DFT results

SnGeS3 (space group P2_1/c) by LDA -> volume 22.6 A^3/atom; vs experiment: volume 24.47 Å³/atom (diffraction)
germanium ditelluride (GeTe2) (space group I-42d), (110) face, 8.3 Å film by HSE06 -> calculated electronic band gap 0.51 eV; vs experiment: GeTe2 (phase not stated): optical gap 0.82 eV (film, annealed at 100 °C, partly crystallised, Tauc plot)
CmAs, film with its surfaces parallel to the (001) planes, about 12 Å thick, with Y for the outermost Cm by PBEsol -> electron work function 4.00 eV
B3P2Sb (space group Imm2), Ge-on-B substitution (Ge_B) (next to 3 P and 1 Sb), 1 in 27 by r2SCAN -> cell length a 3.395 Å, unit-cell parameter b 10.15 Å, unit-cell edge length c 4.806 Å, mean dopant–neighbour distance over the 4 closest atoms 2.313 Å, ΔV_atom/V_atom 2.076 %
ZrSiO4 (space group I41/amd), Mg substituting for Si, 1 in 6 by PBEsol -> substitution energy E_sub 7.43 eV
2H β-gallium selenide, Ir-on-Ga substitution (Ir_Ga), 1 in 16 by r²SCAN+D3(BJ) (remark: doubtful) -> substitution energy E_sub 2.77 eV
(001)-oriented DyNiIn2 surface (space group Cmcm), 7.4 Å film by PBEsol -> magnetic moment 1.14 μ_B/atom
HfTi2Ga2 (space group P4/mbm) by r2SCAN -> density of states N(E) averaged over approximately EF ± 0.2 eV 0.936 states/eV per atom
LaCuO3 (space group R-3c), W-on-La substitution (W_La), 1 in 8 by v2-sregTM -> density of states N(E) averaged over approximately EF ± 0.4 eV 0.282 states/eV per atom
Ga5AlN3P3 (space group Cm), neutral H interstitial, 36-atom cell, from the pure elements by r²SCAN+rVV10 -> defect formation energy 1.82 eV
Hf2NiSi2 (space group C2/m), neutral Hf monovacancy (V_Hf) (8-fold site), 30-atom cell, from the pure elements by PET-OMat-S (machine-learned potential) -> defect formation energy 3.94 eV
rock-salt SrS (space group Fm-3m), (110) surface, 10.6 Å film by MS2 -> VBM depth below vacuum 4.13 eV
Mg2HfTi3O10 (space group Cm) by PBEsol -> heat of formation -3.18 eV per atom
(11-20)-oriented HgGaSbTe surface (space group R3m), 11.1 Å film by PBEsol -> VBM depth below vacuum 4.74 eV
BaAuGe (space group P2_13), Al-on-Ge substitution (Al_Ge), 1 in 8 by r2SCAN -> cell length a 6.945 Å, mean dopant–neighbour distance over the 3 closest atoms 2.471 Å, ΔV_atom/V_atom 0.238 %
Pt3Se4Te2, V substituting for Pt (next to 3 Se and 3 Te) in a sheet, 1 in 9 by PBEsol -> calculated energy of the lowest unoccupied state relative to the highest occupied state 0.081 eV
Hf2Zr5C7 (space group R-3m), neutral Zr monovacancy (V_Zr) (site 3 of 3), 42-atom cell by HSE06 -> density of states N(E) averaged over approximately EF ± 0.4 eV 0.221 states/eV per atom
NbCoTe2 (space group Cmce), nanosheet, 1 layer by HSE06+D3(BJ) -> density of states N(E) averaged over approximately EF ± 0.2 eV 0.331 states/eV per atom
Ag8Ga (space group I4/mmm), (100) surface, 8.5 Å film by SG4 -> electron work function 4.17 eV
(11-20)-oriented MgCd2Se2Te surface (space group P3m1), 6.6 Å film by r2SCAN -> CBM depth below vacuum 3.63 eV
Hf3RuZn2, film with its surfaces parallel to the (110) planes, about 9 Å thick by PBEsol -> electron work function 4.31 eV
ilmenite-type ZnSnO3 (space group R-3), Sc substituting for Sn, 25% Sc by r²SCAN+rVV10 -> net spin magnetisation per cell 1 μ_B, largest local magnetic moment (spin contribution) 0.111 μ_B
(100)-oriented RbNa2AuO2 surface (space group Pnnm), 11.2 Å film by r2SCAN -> surface energy 0.63 J/m2
WReS2Te2 (space group Cm) by r²SCAN+D3(BJ) -> ρ 8.843 g/cm^3, average nearest-neighbor distance 2.493 Å, cell length a 27.48 Å, unit-cell parameter b 3.266 Å, unit-cell edge length c 5.886 Å, interaxial angle β in the conventional cell 101.3 deg